Calculated properties

HSE06 gives VKF6 (space group R-3) a calculated bandgap of 5.01 eV.
HSE06 gives CuSm2KSe4 (space group Cmcm) (remark: 4f levels left out) a calculated bandgap of 1.62 eV.
HSE06 gives BaPb3S4 (space group R-3m) a calculated bandgap of 1.53 eV.
HSE06+D3 predicts that AlSiS (space group R-3m) has a calculated bandgap of 1.37 eV.
DD-r2SCANH with spin-orbit coupling predicts that AgZn2InTe4 (space group Pmn21) has a calculated bandgap of 1.53 eV.
r2SCAN gives NiSc2As (space group Amm2) a calculated bandgap of 0.00 eV.
vdW-DF3-opt2 gives MoInS2 (space group P-6m2) a calculated bandgap of 0.00 eV.
HSE06 gives Zn(CN)2 (space group P-43m) a calculated bandgap of 7.78 eV.
r2SCAN+D4 gives BiSeBr (space group Pnma) a calculated bandgap of 1.93 eV. In experiments on BiSeBr (Pnma), the band gap is 1.5 eV (experimental value quoted from Springer Materials).
r2SCAN predicts that Ir3Mg2Ge (space group P63/mmc) has a calculated bandgap of 0.00 eV.
r2SCAN+rVV10 predicts that SnAl2O4 (space group Ama2) has a calculated bandgap of 3.96 eV.
r2SCAN predicts that ZrVO7P (space group Pca21) has a calculated bandgap of 3.49 eV.
HSE06 predicts that CuLa3GeS7 (space group P63) has a calculated bandgap of 2.70 eV. Measurements on it find a band gap of 2.57 eV (hexagonal, approximate).
DD-r2SCANH with spin-orbit coupling gives AlNaSeS (space group Pna21) a calculated bandgap of 5.12 eV.
HSE06 predicts that K2C2O4 (space group Cmmm) has a calculated bandgap of 4.49 eV.
HSE06 predicts that CdGeO3 ilmenite (space group R-3) has a calculated bandgap of 3.38 eV.
HSE06 gives InLa3O6 (space group Cmc21) a calculated bandgap of 4.28 eV.
HSE06+D3 gives Hg2PbSeS2 (space group C2) a calculated bandgap of 1.72 eV.
PBEsol gives Sc2RhH3 (space group Immm) a calculated bandgap of 0.00 eV.
HSE06 gives BiB2O4F (space group P32) a calculated bandgap of 6.02 eV. Experimentally, it has a band gap of 4.43 eV (powder, 295 K, UV-Vis diffuse reflectance).
HSE06 gives KNaSiF6 (space group F-43m) a calculated bandgap of 9.72 eV.
HSE06 gives In2GeSiO6 (space group C2) a calculated bandgap of 3.26 eV.
HSE06 predicts that Bi2Mn2Ba (space group I4/mmm) has a calculated bandgap of 0.73 eV.
DD-r2SCANH with spin-orbit coupling gives RbIO3 (space group R3m) a calculated bandgap of 5.05 eV. Experimentally, it has a band gap of 4.0 eV (powder).